Calculated properties

Q: What does PBEsol give for Na4Li4HfZrO8 (P-1) (remark: doubtful)?
A: The hole mass (harmonic mean over directions) is 1.374 m_e.

Task: estimate the B3LYP result for Sc2Ge2O7 (C2/m) (using the Sc2Si2O7 cell parameters).
Answer: calculated smallest direct gap 6.913 eV

Q: What does HSE06 give for SrWO4 (I41/amd) (using the BaWO4 cell parameters)?
A: The calculated band gap is 6.14 eV.

Task: estimate the r2SCAN+D3(BJ) result for Ta2PdS6 (C2/m) (ε_biax = +1% in the (100) plane).
Answer: lattice constant a 11.85 Å, lattice constant b 3.310 Å, lattice constant c 10.06 Å, density 6.202 g/cm³, mean distance to the nearest neighbour 2.402 Å and shortest distance from S to its first shell of neighbours 2.330 Å
As measured, Ta2PdS6 (C2/m) has a = 11.787, b = 3.272, c = 9.971 Å (diffraction, on the paper's own axes).

Q: What does vdW-DF2 give for MgRh4In3 (Cmmm)?
A: The density of states within about 0.2 eV of the Fermi level is 0.200 states/eV per atom.

Q: What does HSE06 give for ordered Cd0.75Zn0.25Se (C2/m)?
A: The calculated smallest direct gap is 0.976 eV.

Q: What does r2SCAN give for M'-type YTaO4?
A: The energy of formation is -3.60 eV/atom.
In the lab, it shows a formation enthalpy of -2067 kJ/mol (M' monoclinic, powder, 298 K, oxide melt solution calorimetry with literature oxide enthalpies).

Task: estimate the PET-OMat-S (machine-learned potential) result for NiPdGe2 (P21/m).
Answer: shear modulus (Hill average) 38.29 GPa, Young's modulus (Hill average) 104.0 GPa, Poisson's ratio (Hill average) 0.358, longitudinal speed of sound in a polycrystal 4.452 km/s, transverse speed of sound in a polycrystal 2.092 km/s and elastic Debye temperature 286.0 K